According to MS0, Ag<sub>3</sub>Cu<sub>3</sub>P<sub>2</sub>S<sub>8</sub> (space group P1, #1) has a theoretical E<sub>g</sub> of 1.6 eV. In experiments on Ag1.5Cu1.5PS4 (alloy, Pmn21), the band gap is 2.37 eV (diffuse reflectance).